Compound	Symmetry	System	Method	Remark	Result	lab value
La2Ni7 intermetallic	#166	-	PBEsol	-	D(E) averaged from about 0.4 eV below to about 0.4 eV above E_F 0.966 states/eV per atom; near-E_F spin polarization -15.03 %; highest spin magnetic moment among all atomic sites 0.278 μB	La2Ni7 (hexagonal Ce2Ni7 type, P63/mmc): ordered moment = 0.12 μB (single crystal, for Ni, magnetization)
lanthanum copper oxide LaCu2O4	#88	-	HSE06	-	highest spin magnetic moment among all atomic sites 0.459 μB	-
ScBi4SbTe9	Cm	-	rVV10	-	harmonic average of the effective mass of holes over crystal directions 1.004 mₑ	-
HfTaSe2Te2	P2/m	sheet, 1 layer	rMGGAC	-	D(E) averaged from about 0.2 eV below to about 0.2 eV above E_F 0.434 states/eV per atom	-
cesium lead fluoride CsPb2F5	#139	neutral F-site vacancy (V_F) (2-fold site), 32-atom cell, from the pure elements	r2SCAN+rVV10	-	defect formation enthalpy ΔH_f 5.37 eV	-
Al2 Cu1 Ga1 Hf3 Rh2 (010) surface	#38	6.2 Å film	HSE06	-	calculated band-gap energy 0.00 eV	-
Fe8Ir intermetallic	#12	-	EV93	-	net magnetic moment μ 2.26 μB per atom	-
Ir5Rh intermetallic	#38	(110) surface, 5.8 Å film	HSE06	-	electron work function 5.04 eV	-
aluminum tantalum carbide AlTaC2	#156	Ge at the Al position (Ge_Al), 1 in 9	PBEsol	-	D(E) averaged from about 0.4 eV below to about 0.4 eV above E_F 0.217 states/eV per atom	-
yttrium copper manganese telluride YCuMnTe3	#63	two-dimensional (2D) nanosheet, 1 layer	r2SCAN+rVV10	doubtful: it includes the strain energy of another functional's geometry	heat of formation -0.76 eV per atom	-
Al7 As2 Sb5	#160	Pb at the Al position (Pb_Al) (site 3 of 7), 1 in 21	PBEsol	doubtful: it relaxed to a cell whose proportions differ from the given one's by over 8%	total spin moment m_s of the cell 0.333 μB; highest spin magnetic moment among all atomic sites 0.042 μB	-
cadmium zinc oxide CdZn5O6	#21	-	MS-B86bl	-	calculated widest gap in the density of states around E_F 0.537 eV; calculated energy of the lowest unoccupied state relative to the highest occupied state 0.537 eV	-